First-principles data

Calculations on tetragonal AcCrO4Sr (space group #107) with r²SCAN, at 300 K with vibrations yield a r2SCAN volume at 300 K including vibrational effects of 13.99 Å³ per atom. Calculations on orthorhombic Sn2Te3Tl (space group #71) with G0W0@r²SCAN yield a G0W0 band narrowing at the Fermi level (r2SCAN starting point) of 0.00 %, a r2SCAN+G0W0 occupied QP bandwidth of 7.84 eV and a G0W0 quasiparticle weight at the Fermi level (r2SCAN starting point) of 0.727. With HSE, we obtain for trigonal BrLaPt (space group #164) a computed minimum vertical gap between the valence and conduction bands of 1.67 eV. With G0W0@r²SCAN, we obtain for hexagonal Hf2Sn (space group #194) (start: r²SCAN) an excited-electron lifetime at 2 eV from one-shot GW of 6.0 fs, an electron λ_inel (2 eV, G₀W₀) of 2.2 nm, a quasihole lifetime at 2 eV from one-shot GW of 4.8 fs, an inelastic scattering length of holes at 2 eV in the G0W0 approximation of 1.6 nm and an electron λ_inel (5 eV, G₀W₀) of 0.5 nm. Calculations on monoclinic AsPt (space group #14) with r²SCAN with spin-orbit coupling yield an E_inv (r2SCAN, negative for inverted bands) of 0.32 eV. With r²SCAN, we obtain for monoclinic SiSnTe3 (space group #14) a magnetization M of 0.0 Bohr magnetons per atom. Calculations on VS (space group P63/mmc) with HSE yield a computed energy band gap of 2.7 eV. With r²SCAN, we obtain for orthorhombic AlBW (0 1 0) (space group #63) an electron work function of 3.4 eV. With Boltzmann equation in the hybrid HSE06, with Te's mass set to 79, we obtain for tetragonal Al3As2CuTe2 (space group #115) (temperature: 300, grain: 20, mass of: Te, mass: 79.0) an average κ_L at 300 K (HSE06 BTE, one element's mass modified) of 13.32 W/mK, a largest principal value of the HSE06 BTE lattice thermal conductivity tensor at 300 K after mass substitution on one element of 15.98 W/mK, a lowest directional κ_L at 300 K from the HSE06 phonon Boltzmann transport equation with one element's mass modified of 8.01 W/mK, a phonon thermal conductivity anisotropy (highest/lowest direction) at 300 K from the Boltzmann equation in HSE06, with mass substitution on one element of 2.00, an average isotopically pure lattice thermal conductivity at 300 K (BTE, HSE06, atomic mass of one element changed) of 13.54 W/mK and a mean relative phonon linewidth at 300 K (BTE, HSE06, one element's mass changed) of 0.73 %. With perturbation theory (r²SCAN), we obtain for tetragonal ordered ZnTe0.2Se0.8 (space group #119) a high-frequency dielectric constant ε_∞ used in the AMSET calculation of 6.7. With r²SCAN, we obtain for trigonal IrSc3Zn2 (10-12) (space group #164) an electron work function of 3.4 eV. With harmonic phonons (r²SCAN+U, with PBEsol+U's Born charges), we obtain for tetragonal GeNiO4Zn (space group #91) a minimum Γ-point optical phonon frequency using r2SCAN with a Hubbard U correction (imaginary modes negative) of 126 cm^-1, a max. phonon frequency at q = 0 (r2SCAN+U, without NAC) of 727 cm^-1, a lowest phonon frequency at cell-doubling wave vectors (r2SCAN+U, negative if imaginary) of 79 cm^-1, a frequency of the most unstable phonon mode from r²SCAN+U (negative, or 0 if all modes are stable) of 0 cm^-1, a highest lattice vibrational frequency from r2SCAN with a Hubbard U correction of 727 cm^-1 and a ⟨ω_ph⟩ (r2SCAN+U) of 385 cm^-1. Calculations on orthorhombic AlNi2Y2 (0 1 1) (space group #71) (non-spin-polarized) with r²SCAN yield an electron work function of 2.9 eV. With r²SCAN, we obtain for tetragonal F6OSr4 (space group #137) a formation enthalpy of -4.0 eV per atom. With r²SCAN, we obtain for cubic Mo3V (2 2 1) (space group #225) an electron work function of 4.1 eV. With strained cells' levels (r²SCAN, without spin-orbit coupling), we obtain for LiGaTeS (space group I212121) a deformation potential constant E_1 for electrons of 1.7 eV. Calculations on tetragonal TiV3 (space group #129) with GGA-PBEsol yield a K_0 of 165 GPa. Calculations on hexagonal AlFeMn (space group #194) with r²SCAN yield a volumetric mass density of 5.71 g/cm3, a decomposition energy (negative if stable) of 68 meV atom⁻¹, an E_coh of 3.99 eV per atom and a DOS(E_F) of 0.28 per eV per atom. Calculations on trigonal LaO6ScTe (space group #149) with r²SCAN yield a formation enthalpy of -2.7 eV per atom. Calculations on the (100) surface of Li6Au (space group Cmcm) with GGA-PBEsol yield a surface energy σ of 0.6 J m⁻². When Y2Fe17 (R-3m) is measured, the saturation moment per atom is 1.737 μB (10 K, neutron powder diffraction). With r²SCAN, we obtain for rhombohedral Y2Fe17 (space group R-3m) a magnetization M of 2.3 Bohr magnetons per atom. Calculations on NbNi4 (space group I4/m) with r²SCAN yield a volume per atom of 12 Å³ per atom. With r²SCAN, we obtain for the (211) surface of La3BiO6 (space group I213) (remark: perhaps lowered by a distortion) a surface energy σ of 0.9 J m⁻². Calculations on stannite CuInSe4Zn2 with Boltzmann equation in r²SCAN yield a relative coherence contribution to the lattice thermal conductivity at 300 K (BTE, r2SCAN) of 2.00 %, a max-to-min anisotropy ratio of the phonon thermal conductivity at 300 K from r²SCAN BTE calculations of 1.00, a r2SCAN BTE phonon thermal conductivity κ_ph in the direction of poorest heat conduction at 300 K of 8.27 W/mK, a r2SCAN Boltzmann-equation mean phonon linewidth relative to frequency at 300 K of 1.80 % and a Tr(κ_L)/3 (r2SCAN, T = 300 K) of 8.3 W/mK. Calculations on NdSiBO5 (space group P31) with r²SCAN yield a formation enthalpy of -3.2 eV per atom. Experimentally, AgCd2GaS4 (orthorhombic) has an optical gap of 2.15 eV (300 K, n-type). With HSE, we obtain for AgCd2GaS4 (space group I-42m) a computed energy band gap of 2.1 eV. With r²SCAN+rVV10, we obtain for monoclinic AgC2O2 (1 0 2) (space group #14) a surface energy σ of 0.4 J m⁻². With anisotropic Eliashberg theory in r²SCAN, we obtain for L12 LaPd3 (space group #221) an anisotropic Migdal–Eliashberg critical temperature T_c (r²SCAN, SOC-corrected where applicable) of 0.0 K. With Meep, on r²SCAN+rVV10 with the gap of HSE06, we obtain for monoclinic Ba2GeS2Te2 (space group #11) a wire-grid polarizer extinction ratio at 248 nm of 38.7 dB and a transmittance of the wire-grid polariser at a wavelength of 248 nm of 38 %. With an independent-particle absorption spectrum (r²SCAN+rVV10, shifted to G0W0's gap), we obtain for trigonal Mg3S2Se (space group #164) a reciprocal dispersive power of 28.4, a Δn(ω→0) in the IPA of 0.001, a polarization anisotropy of the absorption onset of 0.46 eV, a static refractive index in the independent-particle approximation of 2.21, an electronic contribution to the relative permittivity at the independent-particle level of 4.90 and a computed absorption onset offset E_onset − E_g of 0.89 eV. When HfN (Fm-3m) is measured, the linear thermal expansion coefficient is 6.9 10⁻⁶/K (cubic B1, 273 to 1273 K). Calculations on rock-salt HfN (space group Fm-3m) with r²SCAN, quasi-harmonic to first order yield an average linear CTE at 300 K (r2SCAN) of 6.9 ×10⁻⁶ K⁻¹, a r²SCAN mean coefficient of linear thermal expansion (CLTE) between 300 and 1000 K of 8.0 ×10⁻⁶ K⁻¹, a Grüneisen γ (300 K, r²SCAN) of 1.97 and a (∂P/∂T)_V at 300 K (r2SCAN) of 5.70 MPa/K. Calculations on orthorhombic ordered CdTe0.75Se0.25 (space group #25) (temperature: 300) with HSE yield a lattice thermal conductivity along the most conductive direction at 300 K from the Boltzmann transport equation with HSE06 of 5.16 W/mK, an isotropic average of κ_l at 300 K in the absence of isotopic disorder (HSE06 Boltzmann transport calculation) of 5.09 W/mK, a 4-phonon scattering normalised by total scattering for heat-transporting modes at 300 K (phonon Boltzmann equation, HSE06 hybrid DFT) of 20.7 %, a phonon mean free path at 50% cumulative lattice thermal conductivity at 300 K (BTE, HSE06) of 232.2 nm, a κ_ph(300 K) along a from HSE06 Boltzmann transport calculations of 5.05 W/mK and a κ_L along b at 300 K (BTE, HSE06) of 4.91 W/mK.